Calculated properties

Ag2CdIn2S5 [I-42d] by r2SCAN meta-GGA -> bulk modulus 59 GPa
NaVO2 [R-3m] by r2SCAN meta-GGA -> bulk modulus 128 GPa
W₂AlB₂ [P4/mbm] by r2SCAN meta-GGA -> bulk modulus 304 GPa
Y₂AsO [Pmmn] by r2SCAN meta-GGA -> bulk modulus 91 GPa
Au5Sn7 [C2/m] by r2SCAN+rVV10 -> bulk modulus 78 GPa
Ca2AlNbO6 [P21/c] by r2SCAN meta-GGA -> bulk modulus 189 GPa
S₈O [Pca2₁] by r2SCAN+D4 -> bulk modulus 10 GPa
Rh₃Pd [P4/mmm] by r2SCAN meta-GGA -> bulk modulus 253 GPa
GdNiGe₃ [Cmmm] by r2SCAN meta-GGA -> bulk modulus 105 GPa
3R-MoSe₂ by r2SCAN+rVV10 -> bulk modulus 50 GPa; vs experiment: MoSe2 (2H, P63/mmc): bulk modulus 45.7 GPa (high-pressure X-ray diffraction)
RuIr₂Te₆ [C2/m] by r2SCAN meta-GGA -> bulk modulus 96 GPa
HgTi₃N₂ [P6₃/mmc] by r2SCAN meta-GGA -> bulk modulus 183 GPa
Fe₂Co₁₃ [P1̄] by r2SCAN+rVV10 -> bulk modulus 213 GPa
Ca3Hf2O7 [Cmc21] by r2SCAN meta-GGA -> bulk modulus 150 GPa
β-Li₂TiO₃ by r2SCAN meta-GGA -> bulk modulus 119 GPa
AgAl₅ [P3̄m1] by r2SCAN meta-GGA -> bulk modulus 96 GPa